| Compound | Space group | System | Functional | Remark | Result | expt. |
|---|---|---|---|---|---|---|
| ZrSn₂S₄Se₂ | #156 | under an applied pressure of 4 GPa | rVV10 | - | min. optical phonon freq. at Γ (imag. as negative) 32.41 cm⁻¹ | - |
| Pt₃GeSi₂ | #21 | constrained to the Pt₃PdSi₂ lattice | HSE06 | - | theoretical energy gap 0.00 eV | - |
| Y2Cu3Ga | Cm | - | PBEsol | - | resistivity ρ at 300 K 48.7 micro-ohm cm | - |
| CaNbSbO₆ | #8 | - | MACE-MPA-0 (machine-learned potential) | - | vt (polycrystal) 3.170 km s⁻¹; θD from elastic constants 430.9 K | - |
| Mg₂SSe | #115 | -1.2% uniaxial strain parallel to [001] | HSE06 | - | theoretical energy gap 3.88 eV | - |
| FeAl₂Si | #194 | - | SevenNet-l3i5 (machine-learned potential) | - | formation energy per atom -0.42 eV/atom | - |
| Mg₉InSi₂ | #123 | - | r2SCAN | - | density of states within about 0.4 eV of the Fermi energy 0.340 states/eV per atom | - |
| ZnIn₂Se₄ | #111 | -1% isotropic strain within the (001) plane | HSE06 | - | theoretical energy gap 1.86 eV | unstrained ZnIn2Se4 (phase not stated): band gap = 1.82 eV (single crystal, photoelectric measurements) |
| Rh2Sb | P63/mmc | - | MACE-MPA-0 (machine-learned potential) | - | formation energy per atom -0.04 eV/atom | - |
| KLi₂As | #160 | constrained to the KLi₂P lattice | HSE06 | - | theoretical energy gap 0.80 eV | - |
| AgAl₄Si | #166 | - | PET-OMat-S (machine-learned potential) | - | formation energy per atom 0.04 eV/atom | - |
| AgInSiTe₄ | #82 | - | PET-OMat-S (machine-learned potential) | - | volume per atom 33.3 Å3/atom | - |
| MgZrSb | #129 | - | PBEsol | without LO-TO splitting | ω_max(Γ) 253 cm⁻¹ | - |
| 4H-SiC | - | - | non-SCC DFTB (tight binding) | without LO-TO splitting | ω_max(Γ) 800 cm⁻¹ | SiC (3-layer polytype, F-43m): highest zone-centre phonon = 795 cm⁻¹ (Raman) |
| zincblende BeSe | #216 | - | LDA | - | volume per atom 16.5 Å3/atom | - |
| LiSr₂NSe | #123 | - | HSE06 | - | theoretical minimum direct band gap 1.256 eV; median photon energy hν for optical transitions 5.807 eV | - |